Simulation summary

crystal & space group & theory & V/N [Å³/atom] & experiment \\
\hline
AgAsS & Pnma, no. 62 & HSE06 & 23.7 & - \\
Tl$_2$Cu$_2$SnTe$_4$ & Ibam, no. 72 & r2SCAN & 30.9 & - \\
Ga$_2$SnTe & I$\bar{4}$2d, no. 122 & r²SCAN+rVV10 & 29.5 & - \\
beta-SrCN$_2$ & R$\bar{3}$m, no. 166 & r²SCAN+rVV10 & 17.0 & volume 17.12 Å³/atom (293 K, diffraction) \\
Cd$_8$Zn$_3$OsTe$_{12}$ & P1, no. 1 & r2SCAN & 32.7 & - \\
BaGa$_2$GeS$_6$ & P3, no. 143 & r2SCAN & 23.7 & - \\
PbCuO$_2$ & Imma, no. 74 & r2SCAN & 14.2 & - \\
Ag$_2$Ga$_2$Se$_3$S & C2, no. 5 & r²SCANh & 23.8 & - \\
Al1 B2 Bi1 O6 & C2 & HSEsol & 13.8 & - \\
TiCrAs & P-62m & r2SCAN & 14.9 & - \\
ZnGaPS & Pmm2, no. 25 & HSE06+D3 & 19.6 & - \\
AgCd2GaTe4 & I-42m & r²SCAN+rVV10 & 32.4 & - \\
BaRhSb$_2$ & Cmcm, no. 63 & r2SCAN & 27.4 & - \\
CaPb15Se16 & Im-3m & r²SCAN+rVV10 & 28.8 & - \\
huntite-type YAl$_3$(BO$_3$)$_4$ & - & r2SCAN & 9.0 & volume 9.02 Å³/atom (diffraction) \\
Li$_6$Zr$_2$O$_7$ & C2/c, no. 15 & r2SCAN & 10.4 & volume 10.46 Å³/atom (diffraction) \\
AgAlSnSe$_4$ & I$\bar{4}$, no. 82 & r2SCAN & 27.4 & - \\
Sc$_3$Ag & Imma, no. 74 & r2SCAN & 22.3 & - \\
ThPd$_2$Zn$_9$ & I4$_1$/amd, no. 141 & r2SCAN & 15.8 & - \\
La$_2$CuInSe$_5$ & Pnma, no. 62 & HSE06 & 24.4 & volume 24.26 Å³/atom (295 K, diffraction) \\
W2Ni3Si & P63/mmc & r2SCAN & 12.0 & - \\
MgZn$_2$Te$_3$ & Cc, no. 9 & HSE06 & 30.6 & - \\
CaY$_3$Mg$_8$ & P3m1, no. 156 & r2SCAN & 26.4 & - \\
GeMoO$_4$ & C2/m, no. 12 & r²SCAN+U & 10.4 & - \\